HSE06 gives Co4Al3Si [R3, rhombohedral] a C33 of 387.3 GPa, a C44 of 110.2 GPa, a Poisson's ratio (Hill) of 0.259, a longitudinal wave velocity of the polycrystalline aggregate of 7.408 km/s, a transverse wave speed c_T in a polycrystalline solid of 4.228 km/s and a Debye temperature from elastic wave velocities of 623.1 K.
PBEsol predicts that calcium strontium orthosilicate [Cmcm, orthorhombic] has a shear modulus (VRH average) of 93.08 GPa, an aggregate Young's modulus Y (VRH) of 231.3 GPa, a Poisson's ratio (Hill) of 0.242, a longitudinal wave velocity of the polycrystalline aggregate of 7.693 km/s and a transverse wave speed c_T in a polycrystalline solid of 4.486 km/s.
HSE06 gives ordered Na0.5Li0.5ScS2 [P3m1, trigonal] (at 16 GPa) a calculated minimum direct band gap of 3.226 eV.
PBEsol predicts that Ca4Co3Ir3Pb2 [R-3m] (+3% biaxial strain in the (0001) plane) has a net magnetization of 0.26 μB per atom.
SevenNet-l3i5 (machine-learned potential) gives Sn9Si7 [P3m1] a C44 of 15.09 GPa, a Poisson's ratio (Hill) of 0.340, an empirical-model Hv of 2.746 GPa, a longitudinal wave velocity of the polycrystalline aggregate of 4.051 km/s, a transverse wave speed c_T in a polycrystalline solid of 1.994 km/s and a Debye temperature from elastic wave velocities of 217.7 K.
r2SCAN predicts that Mn3Sn [P63/mmc] (remark: doubtful) has an atomic volume of 16.5 Å³ per atom.
TM predicts that ordered Sn0.4Si0.6 [Imma, orthorhombic] (on the lattice of Ge2Si3) has an electronic DOS in a window of about ±0.2 eV centered on the Fermi energy of 0.090 states/eV per atom.
SOGGA gives Zr4LiC2Bi [P-6m2, hexagonal] an optical reflectivity at a wavelength of 589 nm of 45.97 %, a refractive index n (λ = 589 nm) of 2.392, an extinction coefficient k at 589 nm of 2.491, a refractive index n (λ = 193 nm) of 1.568 and an extinction coefficient k at 193 nm of 2.120.
PET-OMat-S (machine-learned potential) gives germanium ditelluride [Pa-3, cubic] a longitudinal wave velocity of the polycrystalline aggregate of 2.747 km/s, a transverse wave speed c_T in a polycrystalline solid of 1.258 km/s and a Debye temperature from elastic wave velocities of 133.7 K.
rev-vdW-DF2 predicts that HgBrI [Cmc2_1, orthorhombic] (at 4 GPa) has an atomic volume of 29.1 Å³ per atom.
MACE-MPA-0 (machine-learned potential) gives Ge2Si7C [Imm2] a lowest Γ-point phonon frequency excluding acoustic modes (imaginary reported as negative) of 85.24 cm-1.
MS-PBEl gives Ta2Cu3 [P4/nmm, tetragonal] an electronic DOS in a window of about ±0.2 eV centered on the Fermi energy of 0.724 states/eV per atom.
PET-OMAD-S (machine-learned potential) predicts that Zr5TaGe4 [P4/m, tetragonal] (-1% biaxial strain in the (001) plane) has an atomic volume of 18.2 Å³ per atom.
PBEsol predicts that Y3Co2Zn4 [P-6, hexagonal] has a ΔE_f of -0.29 eV per atom.
r2SCAN predicts that Rb2SnClBr5 [I4mm] has an atomic volume of 33.7 Å³ per atom.
r2SCAN gives InPd6Te [P4/mmm, tetragonal] (+1% uniaxial strain along [110]) an electronic DOS in a window of about ±0.2 eV centered on the Fermi energy of 0.454 states/eV per atom, an elastic strain energy of 0.622 meV atom⁻¹ and a uniaxial stress (tension positive) of 1.178 GPa.
r2SCAN+D3(BJ)-ATM+SOC predicts that C2H6Mg [P2_1/c, monoclinic] (on the lattice of C2H6Zn) has a harmonic average of the effective mass of holes over crystal directions of 2.021 mₑ.
MS1 predicts that BiCN2F [Cmcm, orthorhombic] has a harmonic average of the effective mass of holes over crystal directions of 0.607 mₑ.
Stillinger-Weber (force field) predicts that Zn6Se4TeS [C222, orthorhombic] has a compression modulus of 71 GPa.
HSE06 gives CsNaBi2Ti4O12 [Amm2] an atomic volume of 14.1 Å³ per atom.
r2SCAN predicts that Hg2ZnTe3 [P-3m1] has an electronic DOS in a window of about ±0.2 eV centered on the Fermi energy of 0.510 states/eV per atom.
WC gives VWZr2C4 [R-3m, rhombohedral] an electronic DOS in a window of about ±0.2 eV centered on the Fermi energy of 0.395 states/eV per atom.
PBEsol gives Ru9O10 [P-1] a lowest Γ-point phonon frequency excluding acoustic modes (imaginary reported as negative) of 72.84 cm-1.
TPSSh predicts that Ca5TaSb3O15 [P3m1, trigonal] has a calculated minimum direct band gap of 2.706 eV.
PBEsol predicts that MoRu12 [Im-3, cubic] has an electronic DOS in a window of about ±0.4 eV centered on the Fermi energy of 1.102 states/eV per atom.
SevenNet-l3i5 (machine-learned potential) predicts that Pd12In3Sn [P4/mmm] (remark: without LO-TO splitting) has a highest optical phonon frequency at Γ of 178 cm-1.
PBEsol+U predicts that BaCaMnO4 [I4mm, tetragonal] has a highest spin moment of any atom of 2.967 μ_B.
r2SCAN predicts that V5C6 [Cmmm, orthorhombic] (on the lattice of V5B6) has a mean nearest-neighbour distance of 1.877 Å and an average distance from the C site to its first coordination shell of 1.980 Å.
GFN1-xTB (tight binding) gives B6As5Sb [Cm, monoclinic] a harmonic average of the effective mass of holes over crystal directions of 0.206 mₑ.
PBE0 gives Bi6Se4S2Te3 [P-1] a calculated band gap of 2.25 eV.
LDA+SOC predicts that NbFeBC [P4/nmm, tetragonal] has an electronic DOS in a window of about ±0.2 eV centered on the Fermi energy of 0.593 states/eV per atom, a highest spin moment of any atom of 1.361 μ_B and a magnitude of the largest atomic orbital magnetic moment of 0.035 μ_B.
rVV10 predicts that C18H12N2O2 [P-1, triclinic] has a lattice parameter a of 3.763 Å, a cell length b of 6.294 Å, a lattice constant c of 13.58 Å, a crystal density of 1.495 g/cm^3 and a mean nearest-neighbour distance of 1.158 Å. In the lab, it shows a = 3.817, b = 6.516, c = 13.531 Å (single crystal, 293 K, single-crystal X-ray diffraction, on the paper's own axes).